DFT results

Calculations on ordered Al$_{0.75}$Ga$_{0.25}$P$_{0.75}$Sb$_{0.25}$ [Amm2] with GFN1-xTB (tight binding) yield a V/N of 22.5 Å³ per atom.

With AM05, we obtain for ordered Mg$_{0.5}$Cd$_{0.5}$S$_{0.75}$Se$_{0.25}$ [P4/mmm] a V/N of 19.8 Å³ per atom.

With r2SCAN meta-GGA, we obtain for TiAu$_{2}$Ga [P4/mmm] a V/N of 16.9 Å³ per atom.

Calculations on CoIr$_{7}$Ge$_{8}$ [R3] with SevenNet-0 (machine-learned potential) yield a V/N of 15.6 Å³ per atom.

Calculations on LaYMg$_{2}$Cd$_{4}$ [P4/mmm] with GAM yield a V/N of 25.6 Å³ per atom.

Calculations on Sr$_{3}$PbTe$_{4}$ [P4/mmm] with DFT (PBEsol) yield a V/N of 35.5 Å³ per atom.

Calculations on W$_{3}$Al$_{8}$ [C2/m] with r2SCAN meta-GGA yield a V/N of 14.9 Å³ per atom.

Calculations on Pt$_{2}$Cu$_{3}$ [P4$_{2}$/m] with r2SCAN meta-GGA yield a V/N of 13.1 Å³ per atom.

Calculations on Be3ZnTe3S [R3m] with DFT (PBEsol) yield a V/N of 21.3 Å³ per atom.

Calculations on RuPtNiAl3 [P4mm] with DFT (PBEsol) yield a V/N of 13.1 Å³ per atom.

With HSE06 hybrid DFT, we obtain for AlZrTaO$_{6}$ [P4$_{2}$nm] a V/N of 11.1 Å³ per atom.

Calculations on VSn$_{2}$ [P6$_{2}$22] with r2SCAN meta-GGA (remark: doubtful) yield a V/N of 19.7 Å³ per atom. Experimentally, VSn2 (Fddd) has a volume of 20.24 Å³/atom (diffraction).

With DFT (PBEsol), we obtain for Zr$_{2}$B [R3m] a V/N of 16.5 Å³ per atom.

With PET-OMAD-S (machine-learned potential), we obtain for MgLa4Ag2Cu [C2/m] a V/N of 26.4 Å³ per atom.

With DFT (PBEsol), we obtain for ordered BaHf$_{0.5}$Zr$_{0.5}$S$_{3}$ [P4mm] a V/N of 24.5 Å³ per atom.

Calculations on Tl$_{2}$PtBr$_{4}$ [P4/mmm] with DFT (PBEsol) yield a V/N of 32.9 Å³ per atom.

With DFT (PBEsol), we obtain for SnGe2SiTe4S4 [P2] a V/N of 29.4 Å³ per atom.

Calculations on RuCo$_{2}$Ni$_{3}$Cu$_{2}$ [C2/m] with SevenNet-l3i5 (machine-learned potential) yield a V/N of 11.5 Å³ per atom.

Calculations on Zr4C2AsSe [P-6m2] with HSE06 hybrid DFT yield a V/N of 16.2 Å³ per atom.

With r2SCAN meta-GGA, we obtain for Ti$_{8}$Ni$_{2}$CuAg [I4/mmm] a V/N of 15.3 Å³ per atom.

Calculations on Hf3Si2 [P4/mbm] with SevenNet-0 (machine-learned potential) yield a V/N of 18.2 Å³ per atom.

With HSE06 hybrid DFT, we obtain for NaLuS$_{2}$ [R-3m] a V/N of 21.9 Å³ per atom. As measured, it has a volume of 21.49 Å³/atom (293 K, diffraction).

With MACE-MPA-0 (machine-learned potential), we obtain for W$_{7}$Ag [Cmmm] a V/N of 16.2 Å³ per atom.

Calculations on CoPt$_{3}$ [R-3m] with SevenNet-0 (machine-learned potential) yield a V/N of 14.7 Å³ per atom. As measured, CoPt3 (Pm-3m) has a volume of 14.06 Å³/atom (diffraction).